{"formula": "BMg2", "sg": "P-3m1", "xc": "r2SCAN", "formation energy [eV per atom]": -0.08}
{"formula": "InSnZr", "sg": "Cmcm", "xc": "HSE06", "remark": "doubtful: it includes the strain energy of another functional's geometry", "formation energy [eV per atom]": -0.43}
{"formula": "AuHfIn", "sg": "P-6m2", "xc": "HSE06", "remark": "doubtful: it includes the strain energy of another functional's geometry", "formation energy [eV per atom]": -0.34}
{"formula": "CN2O3Ti6", "sg": "C2/m", "xc": "PBEsol", "formation energy [eV per atom]": -2.17}
{"formula": "Ba3PSb2", "sg": "P-62m", "xc": "PBEsol+D3", "remark": "doubtful: it includes the strain energy of another functional's geometry", "formation energy [eV per atom]": -0.99}
{"formula": "GePd5RuSi2", "sg": "Amm2", "xc": "r2SCAN-L", "remark": "doubtful: it includes the strain energy of another functional's geometry", "formation energy [eV per atom]": -0.43}
{"formula": "Ba3In2Sn3", "sg": "Cmcm", "xc": "r2SCAN+SOC", "remark": "doubtful: it includes the strain energy of another functional's geometry", "formation energy [eV per atom]": -0.70}
{"formula": "Cd3RhYZn", "sg": "R3m", "xc": "PET-OMat-S (machine-learned potential)", "formation energy [eV per atom]": -0.22}
{"formula": "NTi2", "sg": "P-31m", "xc": "MACE-MPA-0 (machine-learned potential)", "formation energy [eV per atom]": -1.35, "experiment": "NTi2 (P42/mnm): formation enthalpy = -397.4 kJ/mol (handbook value quoted as experimental)"}
{"formula": "VNb2TaO8", "sg": "Imm2", "xc": "HSE06", "remark": "not the ground state; doubtful: it includes the strain energy of another functional's geometry", "formation energy [eV per atom]": -2.74}
{"formula": "Cu3Pt", "sg": "P63/mmc", "xc": "BLYP", "remark": "doubtful: it includes the strain energy of another functional's geometry", "formation energy [eV per atom]": -0.07, "experiment": "Cu3Pt (Pm-3m): formation enthalpy = -43.19 kJ/mol (powder, direct synthesis calorimetry)"}
{"formula": "C2Ge3SiSn2", "sg": "Pm", "xc": "PBEsol", "formation energy [eV per atom]": 0.56}